When the zinc hafnium nitride ZnHfN<sub>2</sub> (P6<sub>3</sub>mc, No. 186) is calculated with r²SCAN+rVV10, the volume is 12 A^3/atom. When NaLaNiMoO<sub>6</sub> (R3, No. 146) is calculated with r²SCAN+U, the density is 5.81 g/cm³ and the energy above the convex hull of competing phases is 63 meV per atom. We ran r²SCAN on the potassium copper iron selenide KCuFe<sub>2</sub>Se<sub>4</sub> (P2/c, No. 13) and found that its volume is 27 A^3/atom. We ran HSE06 on NaLi<sub>3</sub>Mg(CO<sub>3</sub>)<sub>3</sub> (Pm, No. 6) and found that its formation energy per atom is -1.9 eV/atom. We ran r²SCAN+rVV10 on the rubidium aluminum selenide RbAlSe<sub>2</sub> (I-4m2, No. 119) and found that its density is 4.16 g/cm³, its energy above the convex hull of competing phases is 78 meV per atom and its cohesive energy (E<sub>coh</sub>) is 3.77 eV/atom. We ran a Pourbaix diagram (r²SCAN+rVV10, with tabulated energies of ions and oxides) on MgGeO<sub>2</sub>(OH)<sub>2</sub> (P2<sub>1</sub>/c, No. 14) (pH: 7) and found that its aqueous decomposition free energy ΔG<sub>pbx</sub> at 1.23 V and pH 7 is 0.07 eV/atom, its fraction of non-O, non-H atoms dissolved or released as gas at pH 7 and 1.23 V is 100 % and its Pilling–Bedworth ratio for the O-containing solids formed at pH 7 and 1.23 V is 0.0. When the lithium cadmium aluminum fluoride LiCdAlF<sub>6</sub> (R-3, No. 148) is calculated with HSE06, the theoretical VBM–CBM gap is 7.2 eV. When the cesium molybdenum chloride Cs<sub>2</sub>MoCl<sub>4</sub> (P4/mmm, No. 123) is calculated with HSEsol, the magnetization M is 0.0 μB per atom. We ran LDA on the titanium nickel silicide Ti<sub>7</sub>Ni<sub>16</sub>Si<sub>6</sub> (Fm-3m, No. 225) (compare: mixture) and found that its V<sub>LDA</sub> is 11.52 A^3/atom and its E<sub>f</sub> (LDA) is -0.717 eV/atom. We ran r²SCAN+rVV10 on Cs2AgCuBr6 (I4/mmm) and found that its density is 5.11 g/cm³, its energy above the convex hull of competing phases is 1 meV per atom, its cohesive energy (E<sub>coh</sub>) is 2.88 eV/atom and its density of states at the Fermi level is 0.19 per eV per atom. When intermetallic Fe<sub>6</sub>ZnGa (Fm-3m, No. 225) is calculated with r²SCAN, the largest site-resolved magnetic moment is 2.67 μB, the magnetization is 1.83 T, the absolute spin polarisation at the Fermi level is 58 % and the energetic preference for ferromagnetism over the lowest-lying alternative ordering is 144 meV per magnetic atom. When the zirconium titanium chloride ZrTiCl<sub>2</sub> (P3m1, No. 156) is calculated with rev-vdW-DF2, the theoretical VBM–CBM gap is 0.0 eV. We ran PBE on the barium nickel rhodium oxide Ba<sub>2</sub>NiRhO<sub>6</sub> (Fm-3m, No. 225) and found that its formation energy per atom is -1.5 eV/atom. We ran r²SCAN on KCu4(PO4)3 (P-1) and found that its magnetization M is 0.0 μB per atom. We ran r²SCAN on Si<sub>3</sub>B<sub>4</sub>O<sub>12</sub> (Cmc2<sub>1</sub>, No. 36) and found that its volume is 24 A^3/atom. We ran HSE06 on Na3TaS4 (P-43m) and found that its theoretical direct gap E<sub>g</sub>^dir is 4.40 eV. When the lithium nickel oxide LiNiO<sub>2</sub> (P2<sub>1</sub>/c, No. 14) (double counting: following, kelvin: 600) is calculated with PBEsol+DMFT at 600 K, the smaller of the magnetic-ion shares of the valence and conduction band edge states in DMFT, taken as 0 when no gap exists or a wide band sets it is 52 %. When the cesium aluminum fluoride Cs<sub>3</sub>Al<sub>2</sub>F<sub>9</sub> (R3m, No. 160) is calculated with r²SCAN, the formation energy per atom is -3.6 eV/atom. We ran r²SCAN on the niobium oxide Nb<sub>6</sub>O<sub>13</sub> (C2/m, No. 12) and found that its formation energy per atom is -2.8 eV/atom. When Rb<sub>2</sub>SnBr<sub>5</sub>Cl (I4mm, No. 107) is calculated with r²SCAN+rVV10, the density is 4.14 g/cm³, the energy above the convex hull of competing phases is 3 meV per atom and the cohesive energy (E<sub>coh</sub>) is 2.98 eV/atom. We ran r²SCAN on the europium gold indium oxide EuAu<sub>2</sub>InO<sub>4</sub> (P2/m, No. 10) and found that its largest site-resolved magnetic moment is 6.03 μB, its magnetization is 0.54 T, its absolute spin polarisation at the Fermi level is 92 % and its energetic preference for ferromagnetism over the lowest-lying alternative ordering is 1 meV per magnetic atom. When ScTiCu3Al (R3m) (element: H) is calculated with r²SCAN, the average binding energy E<sub>b</sub> of H in the voids of the host lattice is 0.31 eV/atom, the volume expansion upon H insertion is 5.3 %, the hydrogen uptake in atoms per formula unit is 2, the energy above competing phases after full H insertion is 170 meV per atom and the ΔV per inserted H atom is 2.3 Å³. Measurements on LiMgBN2 (tetragonal) find a density of 1.81 g/cm³ (X-ray density). When LiMgBN<sub>2</sub> (I-4m2, No. 119) is calculated with PBE, the density is 1.80 g/cm³, the energy above the convex hull of competing phases is -13 meV per atom and the cohesive energy (E<sub>coh</sub>) is 4.91 eV/atom. When the rubidium scandium titanium oxide RbScTiO<sub>4</sub> (P-1, No. 2) is calculated with r²SCAN+rVV10, the formation energy per atom is -3.3 eV/atom. We ran PBE on the manganese titanium fluoride MnTiF<sub>6</sub> (R-3, No. 148) and found that its theoretical direct gap E<sub>g</sub>^dir is 1.54 eV. We ran r²SCAN+U on Rb2CrF4 (P21/c) and found that its density is 3.76 g/cm³ and its energy above the convex hull of competing phases is 85 meV per atom. We ran r²SCAN on Hf2VAl3 (P63/mmc) and found that its density is 7.78 g/cm³, its cohesive energy (E<sub>coh</sub>) is 5.15 eV/atom and its density of states at the Fermi level is 0.25 per eV per atom. We ran rev-vdW-DF2 on the radium chloride RaCl<sub>2</sub> (P4/nmm, No. 129) and found that its magnetization M is 0.0 μB per atom. Experimentally, HgTe (F-43m) has a formation enthalpy of -33.9 kJ/mol (298 K). We ran r²SCAN+D4 on the mercury telluride HgTe (P6<sub>3</sub>/mmc, No. 194) and found that its formation energy per atom is 0.0 eV/atom. When MgSO4 (Pnma) is measured, the volume is 11.35 Å³/atom (293 K, diffraction). When MgSO4 (I41/amd) is calculated with HSE06, the volume is 10 A^3/atom. When the rubidium chromium fluoride RbCr<sub>2</sub>F<sub>6</sub> (C2/m, No. 12) is calculated with r²SCAN+U, the formation energy per atom is -3.0 eV/atom. We ran r²SCAN on BaCr3S3 (P63/m) and found that its formation energy per atom is -1.1 eV/atom.